* MoSe2, sheet: revPBE electron affinity χ 4.0 eV
* BaSi6 (#63): LDA unit-cell parameter a 4.453 Å, unit-cell edge length b 10.29 Å, c-axis length 11.82 Å, density ρ 3.752 g/cc, mean nearest-neighbor separation 2.498 Å; vs lab value: a = 4.479, b = 10.368, c = 11.963 Å (293 K, diffraction, on the paper's own axes)
* NbLiO3 (#12): vdW-DF-cx V/N 12 Å³/atom; vs lab value: NbLiO3 (R3c): volume 10.62 Å³/atom (293 K, diffraction)
* SnO (#36): SevenNet-l3i5 (machine-learned potential) (remark: doubtful: it includes the strain energy of another functional's geometry) heat of formation -1.2 eV/atom; vs lab value: SnO (romarchite, P4/nmm): formation enthalpy -285.8 kJ/mol
* MoZrN2 (#164): PBEsol C44 234.5 GPa
* Zn2CoTi (#123): SevenNet-0 (machine-learned potential) bulk modulus 143 GPa
* MnB4O7 (#31): PBE+U largest local magnetic moment (spin contribution) 4.670 μ_B
* Cd3Ga2SnO8 (Cm), +1% biaxial strain in the (100) plane: PBE V/N 14 Å³/atom
* Mg2PbZn3Te6 (P3m1), on the lattice of Mg2HgZn3Te6: HSE06@PBE computed Eg (direct) 1.669 eV
* ordered Ga0.5Al0.5Bi (#115), cell parameters taken from GaAlSb2: PBE (remark: without LO-TO splitting) highest optical phonon frequency at Γ 308 cm^-1
* ZrSi5C3Ge3 (#156): SevenNet-0 (machine-learned potential) heat of formation 0.1 eV/atom
* ordered Sc0.5In0.5N (#123): PBEsol unit-cell parameter a 3.213 Å, c-axis length 4.601 Å, density ρ 6.564 g/cc, mean nearest-neighbor separation 2.272 Å
* ordered Sn0.4Si0.1Ge0.5 (#44), ε_biax = +1.5% in the (001) plane: r2SCAN distance from Sn to its farthest first-shell neighbor 2.786 Å, strain component in the direction normal to (001) -1.235 %
* SnTiBa2O6 (#225): r2SCAN computed E_gap 3.4 eV
* AuPdAl2 (#225): PET-OMat-S (machine-learned potential) V/N 15 Å³/atom
* ordered In0.5Al0.5As0.5Sb0.5 (#6): LAK (remark: doubtful: it includes the strain energy of another functional's geometry) heat of formation -0.3 eV/atom
* CuNiMn2Sb2 (#160), +1.6% [0001] uniaxial strain: PBEsol net spin moment 1.4 Bohr magnetons per atom
* Mg2AgSn2 (I41/amd): revTPSS computed E_gap 0.0 eV
* Ni2RuSi6 (#164): PBE wavenumber of the lowest-lying optical phonon at the Brillouin zone centre (negative if imaginary) 73.62 cm^-1
* cubic perovskite TaKO3, -3% equibiaxial strain in (001), other strain components zero: r2SCAN average electron effective mass 0.40 m0; vs lab value: unstrained TaKO3 (perovskite, Pm-3m): electron mass 0.8 m_e (density-of-states, Seebeck coefficient)
* PtZrSi (#93): SevenNet-0 (machine-learned potential) max. Γ phonon freq. (computed cell) 287.3 cm^-1, total energy with respect to the F-43m-ordered phase 308.6 meV per atom
* BAs (#194), ε_biax = -1% in the (0001) plane: r2SCAN+rVV10 V/N 18 Å³/atom; vs lab value: unstrained BAs (F-43m): volume 13.63 Å³/atom (diffraction)
* MoNbS2Se2 (#156): PBE+D3(BJ) V/N 19 Å³/atom
* Ca2RuNbO6 (I4/m): r2SCAN (remark: doubtful: it includes the strain energy of another functional's geometry) heat of formation -2.6 eV/atom